Crystal & Symmetry & Case & Method & Result & measured \\
\hline
Ca$_{4}$Zn$_{4}$Si$_{3}$Ge & Imm2 & - & HSEsol & density of states within about 0.4 eV of the Fermi level 0.178 states/eV per atom; energy of mixing from CaZnSi and CaZnGe in the P63/mmc structure 0.264 meV/atom & - \\
cubic cadmium(II) sulfide & F$\bar{4}$3m & +1.6% uniaxial strain along [111] & Stillinger-Weber (force field) & energy relative to the unstrained cell 2.182 meV/atom; uniaxial stress, positive in tension 1.760 GPa & - \\
Sc2YAl2N5 & R3m & -1.5% biaxial strain in the (0001) plane & PET-OMat-S+D3(BJ) (machine-learned potential) & energy relative to the unstrained cell 7.649 meV/atom; mean in-plane stress, positive in tension -7.936 GPa & - \\
MgSnF$_{6}$ (magnesium hexafluorostannate) & R$\bar{3}$ & - & r2SCAN+D3(BJ) & volume 12.9 Å³ per atom & - \\
K$_{2}$MgGeTe$_{4}$ & I$\bar{4}$2m & - & PET-OMAD-S (machine-learned potential) & elastic constant C44 8.96 GPa; Poisson's ratio (Hill average) 0.262; longitudinal speed of sound in a polycrystal 2.740 km/s; transverse speed of sound in a polycrystal 1.557 km/s; elastic Debye temperature 162.4 K & - \\
pyrite-type stannic oxide & Pa$\bar{3}$ & +1% uniaxial strain along [111] & PET-MAD-S 1.6 (machine-learned potential) & energy relative to the unstrained cell 1.048 meV/atom; uniaxial stress, positive in tension 3.074 GPa & - \\
ZnSeF & C2 & - & MACE-MPA-0+D3(BJ) (machine-learned potential) & volume 20.1 Å³ per atom & - \\
TiLi$_{2}$ & P6/mmm & - & MACE-MPA-0 (machine-learned potential) & formation energy 0.39 eV per atom & - \\
Ba$_{2}$TeI$_{2}$ & R$\bar{3}$m & - & GLLB-SC & hole mass (harmonic mean over directions) 0.876 m_e & - \\
RbLiHgSe$_{2}$ & I$\bar{4}$m2 & - & PBEsol & elastic Debye temperature 167.8 K & - \\
VPt$_{2}$ & Cmcm & - & PBEsol & formation energy -0.53 eV per atom & VPt2 (Immm): formation enthalpy = -111.6 kJ/mol, or -0.3856 eV/atom (direct synthesis calorimetry at 1473 K) \\
CaAuCu & Imm2 & - & PBEsol & lowest optical phonon at the zone centre (negative if imaginary) 64.29 cm⁻¹ & - \\